DFT results

Crystal & Space group & Method & Remark & net magnetization [μB per atom] & lab value \\
\hline
D03 Fe$_3$Si & - & optB86b-vdW & - & 1.2 & saturation moment per atom 1.15 μB (D0_3, polycrystal, 300 K, MPMS magnetometry) \\
orthorhombic FeBiBa$_2$S$_5$ & Pnma & PBE+U & in its own antiferromagnetic order & 0.0 & - \\
L12 FeNi3 & Pm-3m & revTPSS & - & 1.2 & saturation moment per atom 1.183 μB (magnetic induction) \\
Heusler SnVFe$_2$ & - & vdW-DF3-opt2 & in its own antiferromagnetic order & 0.0 & - \\
cubic V$_2$FeO$_4$ & Fd$\bar{3}$m & r2SCAN+D4 & in its own antiferromagnetic order & 0.0 & saturation moment per atom 0.151 μB (spinel) \\
D03-ordered AlFe$_3$ & - & r²SCAN & - & 1.9 & saturation moment per atom 1.3 μB \\
hcp Sc & - & revTPSS & - & 0.0 & - \\
perovskite CoKF$_3$ & - & HSE & in its own antiferromagnetic order & 0.0 & - \\
tetragonal GaZr$_2$ & I4/mcm & LAK & in its own antiferromagnetic order & 0.0 & - \\
hexagonal AlSc$_2$ & P6$_3$/mmc & r²SCAN & - & 0.3 & - \\
tetragonal Au$_2$Zr & I4/mmm & RPBE & in its own antiferromagnetic order & 0.0 & - \\
cubic InHfPd$_2$ & Fm$\bar{3}$m & optB86b-vdW & - & 0.0 & - \\